Calculations on the platinum aluminum silicide Pt₆Al₃Si (Pmn2₁) (no spin) with DFT (PBE) yield an incompressibility of 167 GPa.
Calculations on WMo4N3 (P-6m2) with DFT (r2SCAN) yield an incompressibility of 342 GPa.
With DFT (r2SCAN), we obtain for intermetallic Zr₅Tl₃ (I4/mcm) (no spin) an incompressibility of 105 GPa.
With r²SCAN+rVV10, we obtain for Pb₂XeI₂F₂ (I4/mmm) an incompressibility of 18 GPa.
Experimentally, WB (I41/amd) has a bulk modulus of 381 GPa (powder, radial X-ray diffraction in a diamond anvil cell to 36 GPa). Calculations on α-WB (I41/amd) with DFT (PBE) yield an incompressibility of 343 GPa.
Calculations on β-MgAgSb (P4/nmm) with r²SCAN+rVV10 yield an incompressibility of 64 GPa.
Calculations on the cobalt hafnium fluoride CoHfF₆ (R3̄) with r²SCAN+U yield an incompressibility of 12 GPa.
Calculations on Nb2CoB2H (P4/mbm) with DFT (r2SCAN) yield an incompressibility of 260 GPa.
Calculations on Al₂Cs₂Sb₂O₇ (P3̄m1) with r²SCAN+rVV10 yield an incompressibility of 51 GPa.
Calculations on intermetallic ZrNi₃Be₂ (P6̄2m) with DFT (r2SCAN) yield an incompressibility of 169 GPa.
Calculations on the barium lead fluoride BaPbF₆ (R3̄) with r²SCAN+rVV10 yield an incompressibility of 49 GPa.
Measurements on CuH (wurtzite, P63mc) find a bulk modulus of 72 GPa (powder, equation of state from earlier experiment). With r²SCAN+rVV10, we obtain for zincblende CuH (no spin) an incompressibility of 124 GPa.